{"compound": "ordered InP0.5As0.5", "space_group": "P3m1", "system": "point defect Ge_P (site 2 of 3), 1 in 9", "method": "DFT-PBEsol", "lattice constant a [Å]": 4.214, "c [Å]": 20.88, "⟨d⟩ from the doped site to its 4 NNs [Å]": 2.593, "relative change in mean atomic volume [%]": 0.576}
{"compound": "C", "space_group": "Ia-3", "system": "point defect B_C, 1 in 32", "method": "DFT-PBEsol", "lattice constant a [Å]": 4.463, "⟨d⟩ from the doped site to its 4 NNs [Å]": 1.631, "relative change in mean atomic volume [%]": 0.750}
{"compound": "α-LiAlO2(11-20) slab", "system": "8.4 Å film", "method": "DFT-r2SCAN", "E_vac − E_VBM [eV]": 6.1}
{"compound": "ordered Cd0.2Zn0.8Te", "space_group": "Cm", "system": "neutral point defect V_Zn (site 3 of 4), 30-atom cell", "method": "DFT-PBEsol", "average displacement of first-nearest-neighbor atoms away from the defect site [Å]": -0.166, "largest displacement of a host atom [Å]": 0.215}
{"compound": "ScInGa2O6", "space_group": "R3", "method": "SevenNet-l3i5 (machine-learned potential)", "θD from elastic constants [K]": 500.4}
{"compound": "BaMn2As2", "space_group": "I4/mmm", "method": "DFT-PBE", "remark": "not the ground state", "density of electronic states g(E) within roughly 0.2 eV on either side of the Fermi level [states/eV per atom]": 0.719, "DOS spin polarization near EF [%]": -17.98, "maximum atom-resolved spin moment [Bohr magnetons]": 2.048, "measured": "ordered moment 3.88 μB (tetragonal ThCr2Si2-type, for Mn, 10 K, neutron powder diffraction)"}
{"compound": "ordered In0.5Al0.5P0.5As0.5(11-20) slab", "space_group": "P3m1", "system": "4.1 Å film", "method": "WC", "electron affinity [eV]": 3.7}
{"compound": "MoGeSi", "space_group": "I4mm", "system": "neutral point defect V_Mo, 27-atom cell", "method": "vdW-DF-C09", "density of electronic states g(E) within roughly 0.4 eV on either side of the Fermi level [states/eV per atom]": 0.177}
{"compound": "AlCu(10-10) slab", "space_group": "R-3m", "system": "5.6 Å film", "method": "DFT-PBEsol", "surface energy per unit area [J m⁻²]": 1.2}
{"compound": "MoSi2", "space_group": "Fmmm", "system": "V substituting for Mo, under +0.75% of biaxial strain in the (110) plane, 1 in 9", "method": "DFT-PBE", "remark": "doubtful", "density of electronic states g(E) within roughly 0.4 eV on either side of the Fermi level [states/eV per atom]": 0.190}
{"compound": "ordered Sn0.25Si0.25Ge0.5(11-20) slab", "space_group": "P3m1", "system": "8.2 Å film, hydrogen-capped", "method": "DFT-PBEsol", "calculated bandgap [eV]": 1.3}
{"compound": "BiTaSe4", "space_group": "P-6m2", "system": "point defect Pb_Bi, under -1.5% of biaxial strain in the (0001) plane, 1 in 4", "method": "rev-vdW-DF2", "density of electronic states g(E) within roughly 0.4 eV on either side of the Fermi level [states/eV per atom]": 0.661}
{"compound": "TaWTe4", "space_group": "P-6m2", "system": "neutral point defect V_Te (next to 3 W), 24-atom cell", "method": "optB88-vdW", "remark": "doubtful", "density of electronic states g(E) within roughly 0.4 eV on either side of the Fermi level [states/eV per atom]": 0.520}
{"compound": "SnGeSi", "space_group": "P3m1", "system": "neutral point defect V_Sn (next to 4 Ge), 24-atom cell, from the pure elements", "method": "PET-OMAD-S (machine-learned potential)", "formation energy E_f [eV]": 2.0}
{"compound": "ScBi2FeO6", "space_group": "R3", "system": "point defect Cd_Bi (site 2 of 2), 1 in 6", "method": "DFT (LDA)", "net μ_spin per cell [Bohr magnetons]": 14, "maximum atom-resolved spin moment [Bohr magnetons]": 4.056}
{"compound": "WC-type TaC", "method": "RPBE", "remark": "doubtful: it includes the strain energy of another functional's geometry", "formation energy per atom [eV per atom]": -0.2, "measured": "TaC (phase not stated): formation enthalpy -144.1 kJ/mol (single crystal, 298.15 K, extrapolated to x = 1 from TaC_x data, oxygen bomb calorimetry)"}
{"compound": "NbWS4", "system": "atomically thin sheet", "method": "DFT-PBEsol", "work function Φ [eV]": 6.0}
{"compound": "ordered Ge0.5Si0.5O2(001) slab", "space_group": "P2_1/c", "system": "9.4 Å film", "method": "DFT-HSE06", "calculated direct band gap [eV]": 4.368}
{"compound": "WMo2TiSe8", "space_group": "P-6m2", "system": "neutral point defect V_Mo, 36-atom cell", "method": "PBE+D3(BJ)", "density of electronic states g(E) within roughly 0.4 eV on either side of the Fermi level [states/eV per atom]": 0.440}
{"compound": "GeSiCSn", "space_group": "P3m1", "system": "neutral Ge vacancy, 36-atom cell", "method": "DFT-PBE", "average displacement of first-nearest-neighbor atoms away from the defect site [Å]": -0.326, "largest displacement of a host atom [Å]": 0.369}
{"compound": "Fe2CoNi(110) slab", "space_group": "P4/mmm", "system": "8.2 Å film", "method": "DFT-PBE", "density of electronic states g(E) within roughly 0.2 eV on either side of the Fermi level [states/eV per atom]": 0.801, "maximum atom-resolved spin moment [Bohr magnetons]": 2.927}
{"compound": "beta-Si3N4", "space_group": "P6_3/m", "method": "PBE0", "calculated widest band gap in the vicinity of the Fermi level [eV]": 6.555, "calculated energy separation between the highest filled and lowest empty states [eV]": 6.555, "measured": "Si3N4 (amorphous): band gap 5.0 eV (stoichiometric)"}
{"compound": "LuH2", "system": "(111) slab, about 14 Å thick, with I for the outermost H", "method": "r²SCAN+D3(BJ)", "work function Φ [eV]": 3.5}
{"compound": "K2Mg2SbAs", "space_group": "Imma", "method": "SevenNet-l3i5 (machine-learned potential)", "mean atomic volume [Å^3/atom]": 30}